When PtPdNi₂Si₂Ge₂ in Pm, monoclinic is calculated with DFT-LDA, the N(E) within ~0.2 eV of EF is 0.350 states/eV per atom. When BaSrHfSnO₆ in Pmmm, orthorhombic (-1.6% uniaxial strain along [010]) is calculated with DFT-LDA, the orientationally averaged effective hole mass (harmonic average) is 1.148 m₀. When WMoS₂Se₂ in P3̄m1, trigonal (-1% uniaxial strain along [1-100]) is calculated with r2SCAN+D3(BJ), the average transverse strain is 0.187 %. We ran r2SCAN meta-GGA on HfZr₂TiO₈ in C222, orthorhombic (C222 order with 100% unlike pairs) and found that its computed bandgap is 3.43 eV. We ran PET-OMAD-S (machine-learned potential) on SnSiGe2 in Pmm2 and found that its E_f is 0.08 eV/atom. When a sheet of ZnSnCl6 (on the lattice of ZnGeCl6) is calculated with r2SCAN meta-GGA, the E_vac − E_CBM is 4.49 eV. When beta-germanium telluride is calculated with HSE06@PBE, the computed bandgap is 0.76 eV. In experiments on GeTe (distorted rock salt, R3m), the band gap is 0.6 eV. When GdZnPb in P6₃/mmc, hexagonal is calculated with DFT (PBE), the magnetic moment per atom is 2.40 μ_B/atom. When RuCoNi2 in F-43m is calculated with DFT (PBEsol), the avg. Fermi velocity vF is 1.647 10⁵ m/s, the spin polarization around the Fermi energy is 2.68 % and the maximum site-projected spin moment is 1.701 μB. We ran r2SCAN meta-GGA on Pt2Pd2GeSi in Cm (+1.2% uniaxial strain along [010]) and found that its cell parameter a is 7.228 Å, its b-axis lattice constant is 4.003 Å, its lattice parameter c is 13.34 Å, its mass per unit volume is 12.18 g cm⁻³, its avg. NN distance rNN is 2.450 Å and its minimum first-shell coordination distance d_min of Pd is 2.418 Å. When alpha-silver(II) fluoride in Pbca, orthorhombic is calculated with r2SCAN+rVV10, the N(E) within ~0.4 eV of EF is 0.499 states/eV per atom. We ran r2SCANh on TiSi4C5 in R3m (at 6 GPa) and found that its computed minimum direct band gap is 2.388 eV. When In₃AlSb₄ in Cm, monoclinic is calculated with r2SCAN meta-GGA, the cell volume per atom is 33.7 A^3/atom. We ran MACE-MPA-0 (machine-learned potential) on an ultrathin sheet of tungsten sulfoselenide and found that its E_f is -0.69 eV/atom. We ran MS2 on BC₂P in Pmm2, orthorhombic and found that its me* is 0.49 m₀. We ran PBE+D3(BJ) on Mo₂Se₃Te in P3m1, trigonal (-2.4% uniaxial strain along [11-20]) and found that its cell volume per atom is 20.4 A^3/atom. We ran SevenNet-0 (machine-learned potential) on SrCaNb₂O₆ in P4/mmm, tetragonal and found that its B0 is 179 GPa. When an ultrathin sheet of ReSSe is calculated with PW91 (remark: doubtful), the workfunction is 4.35 eV. We ran SevenNet-l3i5 (machine-learned potential) on ZnAg₂Ge in Fm3̄m, cubic and found that its lowest zone-center optical phonon frequency (negative if imaginary) is 65.92 cm^-1. When TaAg₃ in Pm3̄m, cubic is calculated with DFT (PBE), the cell volume per atom is 18.0 A^3/atom. We ran DFT (PBEsol) on LaTiGe in P4/nmm and found that its mass per unit volume is 6.440 g cm⁻³, its avg. NN distance rNN is 2.820 Å, its cell parameter a is 4.118 Å, its lattice parameter c is 7.887 Å and its mean distance between the lanthanum site and the 9 closest atoms is 3.290 Å. Experiment gives it a = 4.17, c = 8.09 Å (powder X-ray diffraction). We ran DFT (PBEsol) on zirconium disulfide in P2₁/c, monoclinic (+0.75% uniaxial strain along [001]) and found that its cell parameter a is 6.046 Å, its b-axis lattice constant is 6.326 Å, its lattice parameter c is 6.346 Å, its mass per unit volume is 4.309 g cm⁻³, its avg. NN distance rNN is 2.519 Å and its minimum first-shell coordination distance d_min of Zr is 2.472 Å. In experiments on unstrained ZrS2 (phase not stated), the density is 3.87 g/cm³ (hexagonal). We ran r2SCAN meta-GGA on LaMnZn₂ in P4/mmm, tetragonal (-2.25% biaxial strain in the (001) plane) and found that its magnetic moment per atom is 0.90 μ_B/atom. When ErCr₇O₁₂ in Im3̄, cubic is calculated with PBE+U, the E_f is -2.39 eV/atom. When AgAl in P6̄m2, hexagonal is calculated with DFT (PBEsol) (remark: without LO-TO splitting), the highest phonon wavenumber at q = 0 (without LO–TO splitting) is 264 cm^-1. We ran PBE+D3(BJ) on Ga4Se3S in P3m1 and found that its E_f is -0.59 eV/atom. When bcc iridium is calculated with WC (remark: doubtful: it includes the strain energy of another functional's geometry), the energy relative to fcc is 671.8 meV atom⁻¹. When PbSrTi₂O₆ in Pmm2, orthorhombic (on the lattice of PbSrHf2O6) is calculated with DFT (PBE) (remark: doubtful), the orientationally averaged effective hole mass (harmonic average) is 1.293 m₀. When NaBeSb in P6₃/mmc, hexagonal is calculated with SevenNet-0+D3(BJ) (machine-learned potential), the lowest zone-center optical phonon frequency (negative if imaginary) is 38.85 cm^-1. When Bi₅PSe₃Te₃ in P3m1, trigonal is calculated with GFN1-xTB (tight binding), the cell volume per atom is 26.8 A^3/atom. We ran DFT (PBEsol) on In4AlN5 in C2/m (+1% biaxial strain in the (001) plane) and found that its cell volume per atom is 11.9 A^3/atom. We ran DFT (PBEsol) on sodium perrhenate in I4₁/a, tetragonal (+1.2% biaxial strain in the (001) plane) and found that its energy difference ΔE with respect to the unstrained lattice is 0.274 meV atom⁻¹ and its mean in-plane stress σ∥ (positive = tensile) is 0.483 GPa.